r²SCAN run on TaW7N8 (Pm), Ti substituting for W (site 1 of 7), 1 in 14 finished: lattice constant a = 5.733 Å, lattice constant b = 2.865 Å, lattice constant c = 9.942 Å, mean distance from the doped site to its 6 nearest neighbours = 2.176 Å, change in volume per atom = -0.508 %
LDA run on SnTiS₄(110) surface (Imma), 5.1 Å thick film finished: electron affinity = 5.43 eV
PBEsol run on TaZrC₂ (R3̄m) finished: density of states within about 0.4 eV of the Fermi level = 0.281 states/eV per atom
PET-OMAD-S (machine-learned potential) run on Pb₂Be₂AsP₃ (R3m) (remark: doubtful: the cell and its end members may not have kept one structure) finished: energy of mixing from BePbAs2 and BePbP2 in the R3m structure = 9.168 meV/atom
PET-OMat-S (machine-learned potential) run on SnNiAu (I4/mmm) finished: shear modulus (Hill average) = 27.30 GPa, Young's modulus (Hill average) = 75.22 GPa, elastic constant C11 = 132.8 GPa, elastic constant C12 = 71.06 GPa, elastic constant C13 = 89.27 GPa, elastic constant C33 = 177.7 GPa
PBEsol run on In₂Sc₂YN₅ (R3̄m), neutral In-on-Sc antisite (In(Sc)), 30-atom simulation cell, with respect to the elemental phases finished: formation energy = 4.47 eV
PBEsol run on SnCd₄SiO₈ (F4̄3m) finished: theoretical band gap = 0.53 eV
LDA run on Zn₅MgS₃Te₃ (Pm), Cu-on-Zn substitution (Cu(Zn)) (site 2 of 5), sublattice concentration 1/10 (remark: doubtful) finished: net spin moment of the cell = 0.468 μB, largest spin moment on one atom = 0.106 μB
BLYP run on BiLiMg(110) surface (F4̄3m), 11.4 Å thick film (remark: doubtful) finished: density of states within about 0.2 eV of the Fermi level = 0.116 states/eV per atom
PBE0@PBE run on CdSbSe₃, atomically thin sheet finished: ionization potential = 6.57 eV
PBE run on Cd₅S₃Se₂ (Cm), neutral Cd-on-Se antisite (Cd(Se)) (site 1 of 2), cell size N_atoms = 30 (remark: doubtful) finished: net spin moment of the cell = 0.222 μB, largest spin moment on one atom = 0.026 μB
r²SCAN run on ScInO₃(112̄0) surface (R3c), 8.1 Å thick film finished: ionization potential = 6.83 eV
PBE run on Ti₂HfBa₃O₉ (Pmm2), vanadium-on-Ti substitution, sublattice concentration 1/4 finished: lattice constant a = 4.095 Å, lattice constant b = 12.14 Å, lattice constant c = 4.193 Å, mean distance from the doped site to its 5 nearest neighbours = 1.965 Å, change in volume per atom = -0.314 %
PBE run on InGaAl2P4 (Cm) finished: shortest distance between two atoms = 2.354 Å
HSE06 run on rock-salt CsCl (Fm-3m) finished: theoretical band gap = 6.21 eV [measured: CsCl (Pm-3m): band gap 8.3 eV]
PBEsol run on 8H-ZnS, N-on-S substitution (N(S)) (site 4 of 4), 4.17% N-doped finished: lattice constant a = 3.762 Å, lattice constant c = 24.62 Å, mean distance from the doped site to its 4 nearest neighbours = 1.962 Å, change in volume per atom = -2.106 %